r²SCAN gives InCl (No. 63) (+0.75% (001) biaxial strain) (remark: without LO-TO splitting) a highest Γ-point phonon frequency of 133 1/cm.
HSE06 gives Na<sub>2</sub>ScO<sub>6</sub>Cl (No. 148) (remark: doubtful: two programs disagree under PBEsol; without LO-TO splitting) a highest Γ-point phonon frequency of 834 1/cm.
PBEsol predicts that IrAgCs2Cl6 (No. 225) (remark: without LO-TO splitting) has a highest Γ-point phonon frequency of 326 1/cm.
r²SCAN predicts that Ca<sub>3</sub>Cd<sub>2</sub>As<sub>4</sub> (No. 12) (with the lattice vectors of Ca<sub>3</sub>Cd<sub>2</sub>P<sub>4</sub>) (remark: without LO-TO splitting) has a highest Γ-point phonon frequency of 242 1/cm.
HISS predicts that Pt<sub>2</sub>AgAu (No. 10) (remark: without LO-TO splitting) has a highest Γ-point phonon frequency of 203 1/cm.
SG4 predicts that InSbO<sub>3</sub> (No. 160) (under 1.5 GPa pressure) (remark: without LO-TO splitting) has a highest Γ-point phonon frequency of 682 1/cm.
SevenNet-l3i5+D3(BJ) (machine-learned potential) predicts that CaClI (C2/m) (-1.5% uniaxial strain along [001]) (remark: without LO-TO splitting) has a highest Γ-point phonon frequency of 233 1/cm.
PBEsol predicts that TaRu<sub>3</sub> (No. 194) (remark: without LO-TO splitting) has a highest Γ-point phonon frequency of 234 1/cm.
PET-MAD-S 1.6 (machine-learned potential) gives TiIn<sub>3</sub> (No. 139) (remark: without LO-TO splitting) a highest Γ-point phonon frequency of 197 1/cm.
HSE06 gives PdAl<sub>2</sub> (No. 225) (applied [110]–[001] shear of +2.25%) (remark: without LO-TO splitting) a highest Γ-point phonon frequency of 279 1/cm.
PBEsol gives CuPtF<sub>6</sub> (No. 148) (remark: without LO-TO splitting) a highest Γ-point phonon frequency of 557 1/cm.
MACE-MPA-0 (machine-learned potential) gives TiRhAl (No. 194) (remark: without LO-TO splitting) a highest Γ-point phonon frequency of 323 1/cm.
In the lab, unstrained InS (Pnnm) shows a highest zone-centre phonon of 317.6 cm⁻¹ (single crystal, 300 K, Raman scattering). rVV10 gives InS (No. 166) (applied [11-20]–[0001] shear of +3%) (remark: without LO-TO splitting) a highest Γ-point phonon frequency of 277 1/cm.
EAM (force field) predicts that Ti<sub>2</sub>TaW<sub>3</sub> (No. 156) (remark: without LO-TO splitting) has a highest Γ-point phonon frequency of 311 1/cm.
r²SCAN predicts that La3In2Ga (P-3m1) (-0.75% uniaxial strain along [11-20]) (remark: without LO-TO splitting) has a highest Γ-point phonon frequency of 142 1/cm.
rVV10 predicts that Ti<sub>2</sub>V<sub>3</sub>S<sub>4</sub>Se<sub>6</sub> (No. 156) (remark: without LO-TO splitting) has a highest Γ-point phonon frequency of 371 1/cm.